DFT results

We ran HSE on Bi1 I3 Mn3 (Pm, No. 6) (remark: not the ground state; doubtful: it relaxed to a cell whose proportions differ from the given one's by over 8%) and found that its formation energy per atom is -0.57 eV/atom.
We ran HSE on Co2 Ru1 W1 (I$\bar{4}$m2, No. 119) and found that its theoretical VBM–CBM gap is 0.00 eV.
We ran SG4 on Co1 Si2 Zr1 (R$\bar{3}$m, No. 166) and found that its D(E) averaged from about 0.2 eV below to about 0.2 eV above E$_F$ is 0.558 states/eV per atom, its mean Fermi velocity ⟨v$_F$⟩ is 4.165 10⁵ m/s, its isotropically averaged Drude plasma energy is 4.491 eV, its in-plane Drude plasma frequency is 4.915 eV, its free-carrier plasma energy in the c direction is 3.492 eV and its ρ$_{0λ}$ averaged over transport directions is 10.98 10⁻¹⁶ Ω m².
We ran GGA-PBEsol on CaCo2P2 (I4/mmm) and found that its D(E) averaged from about 0.2 eV below to about 0.2 eV above E$_F$ is 0.570 states/eV per atom, its spin polarisation near the Fermi level is 29.14 % and its max. atomic spin moment m$_s$ is 0.522 Bohr magnetons. Experimentally, it has an ordered moment of 0.35 μB (single crystal, for Co, 4.2 K, zero-field 59Co NMR).
We ran HSE on ordered Cd$_{0.625}$Hg$_{0.375}$S (P3m1, No. 156) (under biaxial strain of -1% in the (0001) plane) and found that its min. optical phonon freq. at Γ (imag. as negative) is 17.06 cm-1.
When T′-La2CuO4 (I4/mmm) (+3% biaxial strain in the (110) plane, other dimensions held) is calculated with r²SCAN, the ⟨d$_{NN}$⟩ is 2.243 Å, the shortest Cu–X distance (X in the first shell) is 2.026 Å and the d$_{max}$ from Cu to its first coordination shell is 2.026 Å.
We ran HSE on Cd1 Pb1 S3 Sn1 (P3m1, No. 156) and found that its theoretical direct band gap is 0.936 eV.
We ran optB86b-vdW on ordered Cd$_{0.75}$Zn$_{0.25}$Se (Amm2, No. 38) and found that its theoretical VBM–CBM gap is 0.50 eV.
When C2 P1 Ti3 (P6$_3$/mmc, No. 194) is calculated with revTPSS, the volume is 11.7 Å³/atom.
We ran r2SCAN-L on Al2 N1 P1 (R3m, No. 160) and found that its volume is 14.9 Å³/atom.
We ran HSE on Bi1 La2 O2 (I4/mmm, No. 139) (under biaxial strain of -0.8% in the (001) plane) and found that its D(E) averaged from about 0.2 eV below to about 0.2 eV above E$_F$ is 0.122 states/eV per atom, its strain energy per atom is 1.346 meV/atom and its average in-plane normal stress (+ tensile, − compressive) is -1.172 GPa.
We ran r²SCAN on Au1 Ca2 Ga3 (Cm, No. 8) (uniaxial [001] strain of -0.8%) and found that its D(E) averaged from about 0.2 eV below to about 0.2 eV above E$_F$ is 0.377 states/eV per atom, its strain energy per atom is 0.263 meV/atom and its σ (uniaxial, tension positive) is -0.662 GPa.
We ran r²SCAN on Al2 C1 N1 O1 Sc1 (R$\bar{3}$m, No. 166) (uniaxial [11$\bar{2}$0] strain of -3%) and found that its lattice constant a is 3.214 Å, its c lattice constant is 44.87 Å, its mass density is 3.562 g/cm^3, its ⟨d$_{NN}$⟩ is 1.958 Å, its shortest O–X distance (X in the first shell) is 1.858 Å and its d$_{max}$ from O to its first coordination shell is 1.858 Å.
We ran GGA-PBEsol on MgAu3B (Amm2) and found that its volume is 16.2 Å³/atom.
We ran vdW-DF2 on LuAuSi (P63mc) (on the lattice of LaAuSi) and found that its D(E) averaged from about 0.2 eV below to about 0.2 eV above E$_F$ is 0.446 states/eV per atom.
We ran MS-B86bl on Sr5Mg (R32) and found that its theoretical VBM–CBM gap is 0.00 eV.
When ordered Mg$_{0.2}$Hg$_{0.6}$Zn$_{0.2}$Te (R3m, No. 160) (uniaxial [11$\bar{2}$0] strain of -2.4%) is calculated with MACE-MPA-0 (machine-learned potential) (remark: without LO-TO splitting), the highest optical phonon frequency at Γ is 247 cm-1.
When B1 In4 Sb5 (Imm2, No. 44) is calculated with GGA-PBEsol, the volume is 30.6 Å³/atom.
When O5 Si1 V2 (I4$_1$/amd, No. 141) is calculated with HSE, the magnetic moment per atom is 0.50 μB per atom.
We ran MS0 on Pt3Ni2Cu (P4/mmm) and found that its D(E) averaged from about 0.2 eV below to about 0.2 eV above E$_F$ is 0.640 states/eV per atom, its spin polarisation near the Fermi level is -40.64 % and its max. atomic spin moment m$_s$ is 1.094 Bohr magnetons.
We ran M08-SO on SrAg2S2 (P-3m1) and found that its theoretical direct band gap is 3.723 eV.
When RbVOCl4 (C2) is calculated with PET-OMat-S (machine-learned potential) (remark: doubtful: it relaxed to a cell whose proportions differ from the given one's by over 8%), the K$_0$ is 5 GPa.
We ran LAK on Al1 As1 Ga2 Sb2 (Imm2, No. 44) (same cell size and shape as Ga$_2$AlPSb$_2$) and found that its theoretical direct band gap is 1.571 eV.
When Cd5 Mg1 Te7 Zn1 (Cm, No. 8) (at p = 2 GPa) is calculated with r²SCAN, the volume is 32.5 Å³/atom.
We ran GGA-PBEsol on Bi3 La3 Lu2 Sb3 Y1 (Cm, No. 8) and found that its aggregate compressional wave velocity V$_P$ is 3.523 km s⁻¹, its S-wave velocity of the polycrystalline material is 1.973 km s⁻¹ and its Debye temperature from elastic constants is 207.4 K.
When Ag1 H6 Rb2 Rh1 (P$\bar{3}$m1, No. 164) is calculated with GGA-PBEsol, the min. optical phonon freq. at Γ (imag. as negative) is 11.88 cm-1.
When Au3NbTe4 (P-43m) is calculated with GGA-PBEsol, the hole effective mass m$_h$* harmonically averaged over directions is 0.277 m0, the Hill shear modulus is 17.69 GPa, the E$_{Hill}$ is 44.64 GPa, the C$_{11}$ is 59.07 GPa and the C$_{12}$ is 17.25 GPa.
When A15 Nb$_3$Ga (Pm$\bar{3}$n, No. 223) is calculated with AM05, the formation energy per atom is -0.21 eV/atom.
When RuPt5Al6 (C2/m) is calculated with GGA-PBEsol (remark: doubtful: it relaxed to a cell whose proportions differ from the given one's by over 8%), the formation energy per atom is -0.93 eV/atom.
When hcp Sc (P63/mmc) is calculated with r²SCAN, the volume is 24.9 Å³/atom. Experimentally, it has a volume of 25.00 Å³/atom (diffraction).
We ran PET-OMAD-S+D3(BJ) (machine-learned potential) on N1 O1 S2 (P$\bar{1}$, No. 2) (at p = 4 GPa) and found that its volume is 14.1 Å³/atom.
We ran r²SCAN on Ga2 Ni2 Sn1 (P$\bar{3}$m1, No. 164) and found that its D(E) averaged from about 0.2 eV below to about 0.2 eV above E$_F$ is 0.242 states/eV per atom.